Simulation summary

crystal; space group; system; theory; result; measured
SnGeO₄(010) surface; #65; 10.0 Å film; HSE06@PBE; calculated bandgap energy 2.22 eV; -
In₂SeS; -; tellurium on the selenium site (TeSe) in a sheet, 1 in 9; PBE; substitutional energy 0.50 eV; -
tantalum(V) oxide; #65; -; PBE0@PBE; calculated smallest direct gap 5.251 eV; Ta2O5 (Amm2): band gap 4.0 eV (powder, diffuse reflectance)
Ca3MgCdO5; Imm2; -; PBEsol; calculated bandgap energy 2.32 eV; -